Simulation summary

Within DFT-PBE, orthorhombic MnCoSi (Pnma) (+1.5% shear strain between [010] and [100]) is found to have a mean density of states in a window of roughly ±0.4 eV centred on EF of 0.650 states/eV per atom, a spin polarization near EF of -24.76 %, a largest on-site spin moment of 2.931 Bohr magnetons, a strain energy of 0.934 meV per atom and a tangential stress of 1.660 GPa. In the lab, unstrained MnCoSi (Pnma) shows an ordered moment of 2.6 μB (for Mn, 4.2 K, neutron diffraction).